Computed values

When BiPO4 (P21/c) is measured, the highest zone-centre phonon is 1076 cm⁻¹ (FTIR of powder). BiPO4 in P21/m was studied in DFT (r2SCAN) (remark: without LO-TO splitting), where its highest-frequency Γ mode without LO–TO splitting equals 1065 cm^-1.
Within DFT (r2SCAN), melilite-type Sr2CuSi2O7 (remark: without LO-TO splitting) is found to have a highest-frequency Γ mode without LO–TO splitting of 1014 cm^-1.
MnAu2 in I4/mmm was studied in DFT (r2SCAN) (remark: without LO-TO splitting), where its highest-frequency Γ mode without LO–TO splitting equals 177 cm^-1.
Experimentally, PbO2 (P42/mnm) has a highest zone-centre phonon of 653 cm⁻¹ (Raman). Within DFT (r2SCAN), monoclinic plumbic oxide (PbO2) in No. 12 (remark: without LO-TO splitting) is found to have a highest-frequency Γ mode without LO–TO splitting of 636 cm^-1.
Within r²SCAN+rVV10, Ta3SBr7 in Cm (remark: without LO-TO splitting) is found to have a highest-frequency Γ mode without LO–TO splitting of 423 cm^-1.
orthorhombic Au(O2)F in No. 20 was studied in r²SCAN+rVV10 (remark: has imaginary modes; without LO-TO splitting), where its highest-frequency Γ mode without LO–TO splitting equals 1096 cm^-1.
Na2PdS2 in Cmc21 was studied in DFT (r2SCAN) (remark: without LO-TO splitting), where its highest-frequency Γ mode without LO–TO splitting equals 330 cm^-1.
orthorhombic Hf2SnF11 in No. 72 was studied in DFT (r2SCAN) (remark: has imaginary modes; without LO-TO splitting), where its highest-frequency Γ mode without LO–TO splitting equals 672 cm^-1.
tetragonal BaLa2FeS5 in No. 140 was studied in r²SCAN+U (remark: without LO-TO splitting), where its highest-frequency Γ mode without LO–TO splitting equals 363 cm^-1.
As measured, V2O5 (layered V2O5 (PDF 41-1426), Pmmn) has a highest zone-centre phonon of 996 cm⁻¹ (powder, operando Raman spectroscopy). V2O5 in Pnma was studied in r²SCAN+rVV10 (remark: without LO-TO splitting), where its highest-frequency Γ mode without LO–TO splitting equals 1103 cm^-1.
monoclinic ZnV2O4 in No. 8 was studied in r²SCAN+U (remark: has imaginary modes; without LO-TO splitting), where its highest-frequency Γ mode without LO–TO splitting equals 682 cm^-1.
Within r²SCAN+U, rhombohedral NiRuF6 in No. 148 (remark: without LO-TO splitting) is found to have a highest-frequency Γ mode without LO–TO splitting of 627 cm^-1.
monoclinic Si(PO4)(OH) in No. 15 was studied in DFT (r2SCAN) (remark: without LO-TO splitting), where its highest-frequency Γ mode without LO–TO splitting equals 3630 cm^-1.
Within DFT (r2SCAN), ZnBe3Te4 in P-43m (remark: without LO-TO splitting) is found to have a highest-frequency Γ mode without LO–TO splitting of 492 cm^-1.
Within r²SCAN+rVV10, monoclinic PtSnS4 in No. 10 (remark: without LO-TO splitting) is found to have a highest-frequency Γ mode without LO–TO splitting of 342 cm^-1.
Within DFT (r2SCAN), Au2O3 in Fdd2 (remark: without LO-TO splitting) is found to have a highest-frequency Γ mode without LO–TO splitting of 618 cm^-1.
Experimentally, La2Hf2O7 (pyrochlore, Fd-3m) has a highest zone-centre phonon of 755 cm⁻¹ (powder, highest Raman-active mode, F2g, Raman spectroscopy). monoclinic LHO (La2Hf2O7) in No. 4 was studied in DFT (r2SCAN) (remark: without LO-TO splitting), where its highest-frequency Γ mode without LO–TO splitting equals 781 cm^-1.
Within DFT (r2SCAN), monoclinic ScGaAl2O6 in No. 15 (remark: without LO-TO splitting) is found to have a highest-frequency Γ mode without LO–TO splitting of 812 cm^-1.
orthorhombic Sr2Si2O5(OH)2·H2O in No. 43 was studied in DFT (r2SCAN) (remark: without LO-TO splitting), where its highest-frequency Γ mode without LO–TO splitting equals 3196 cm^-1.
monoclinic K2NbBr4Cl2 in No. 12 was studied in r²SCAN+rVV10 (remark: has imaginary modes; without LO-TO splitting), where its highest-frequency Γ mode without LO–TO splitting equals 339 cm^-1.
Within DFT (r2SCAN), rhombohedral Ba2Mg(BO3)2 in No. 166 (remark: without LO-TO splitting) is found to have a highest-frequency Γ mode without LO–TO splitting of 1228 cm^-1.
triclinic Co2As2O5 in No. 2 was studied in r²SCAN+U (remark: without LO-TO splitting), where its highest-frequency Γ mode without LO–TO splitting equals 792 cm^-1.
Within r²SCAN+U, tetragonal FeOsO4 in No. 109 (remark: without LO-TO splitting) is found to have a highest-frequency Γ mode without LO–TO splitting of 763 cm^-1.
Within DFT (r2SCAN), tetragonal MgPd5P in No. 123 (remark: without LO-TO splitting) is found to have a highest-frequency Γ mode without LO–TO splitting of 314 cm^-1.